According to DFT-LDA, antimony incorporated on the tantalum sublattice (Sb(Ta)) (site 1 of 2) in 4Hb-TaS2 (1 out of 12) has a DOS near E_F (about ±0.4 eV) of 0.518 states/eV per atom.
At the r²SCAN level, FeIr3 [P4/mmm, no. 123] shows a DOS near E_F (about ±0.4 eV) of 0.901 states/eV per atom and a maximum spin magnetic moment on a single atom of 3.090 Bohr magnetons.
At the r²SCAN level, a neutral platinum monovacancy (V(Pt)) in ScTi2PtN [I4/mcm, no. 140] (30 atoms per supercell) shows a DOS near E_F (about ±0.4 eV) of 0.551 states/eV per atom.
According to SG4, a neutral interstitial hydrogen atom (H(i)) in HfNbTi3C5 [R3m, no. 160] (40 atoms per supercell) has a DOS near E_F (about ±0.4 eV) of 0.234 states/eV per atom.
According to OFR2, Ba2SrRuSb2O6 [P-3m1, no. 164] has a DOS near E_F (about ±0.4 eV) of 0.332 states/eV per atom.
At the GGA-PBEsol level, Y4Pd3Cu [Pmm2, no. 25] shows a DOS near E_F (about ±0.4 eV) of 0.675 states/eV per atom.
According to optB88-vdW, a neutral Ag vacancy (next to 4 Ag, 5 Hf and 1 Pd) in Hf2PdAg3 [P4mm] (24-atom cell) has a DOS near E_F (about ±0.4 eV) of 0.474 states/eV per atom.
According to r²SCAN+SOC, neutral phosphorus on the ruthenium site (P(Ru)) in TaRuP [Pnma, no. 62] (24 atoms per supercell) has a DOS near E_F (about ±0.4 eV) of 0.421 states/eV per atom.
According to r²SCAN+D3(BJ), scandium incorporated on the tantalum sublattice (Sc(Ta)) in TaNbMo2C2 [P3m1, no. 156] (1 out of 4) has a DOS near E_F (about ±0.4 eV) of 0.373 states/eV per atom.
At the HSE level, a neutral silver monovacancy (V(Ag)) (site 2 of 4) in Ag9In2Bi [P4/mmm, no. 123] (24 atoms per supercell) shows a DOS near E_F (about ±0.4 eV) of 0.265 states/eV per atom.
At the HSE level, a neutral zirconium monovacancy (V(Zr)) (site 1 of 2) in ZrCuGa [P-6m2, no. 187] (36 atoms per supercell) shows a DOS near E_F (about ±0.4 eV) of 0.406 states/eV per atom.
According to MS-PBEl, a neutral lanthanum monovacancy (V(La)) in MgLaCu2Si2 [C2/m, no. 12] (24 atoms per supercell) has a DOS near E_F (about ±0.4 eV) of 0.361 states/eV per atom.
According to BEEF-vdW, a neutral Pt vacancy in Co4PtNi [Pmm2] (36-atom cell) has a DOS near E_F (about ±0.4 eV) of 1.116 states/eV per atom, a near-E_F spin polarization of -66.96 %, a net μ_spin per cell of 46.32 Bohr magnetons and a maximum spin magnetic moment on a single atom of 1.772 Bohr magnetons.
According to AM05, Ru4Rh3Co5 [P3m1, no. 156] (remark: doubtful) has a DOS near E_F (about ±0.4 eV) of 1.264 states/eV per atom, a near-E_F spin polarization of -2.51 % and a maximum spin magnetic moment on a single atom of 1.726 Bohr magnetons.
According to GGA-PBEsol, full-Heusler Co2FeAl has a DOS near E_F (about ±0.4 eV) of 0.452 states/eV per atom, a near-E_F spin polarization of -3.92 % and a maximum spin magnetic moment on a single atom of 2.737 Bohr magnetons. Measurements on CoFe0.5Al0.5 (Pm-3m) find an ordered moment of 2.68 μB (film, 10 nm, for Fe, 300 K, XMCD sum rules).
At the HSE level, Ga substituting for Al (next to 9 Al and 3 Cr) in CrAl5 [C2/c] (1 in 30) shows a DOS near E_F (about ±0.4 eV) of 0.275 states/eV per atom.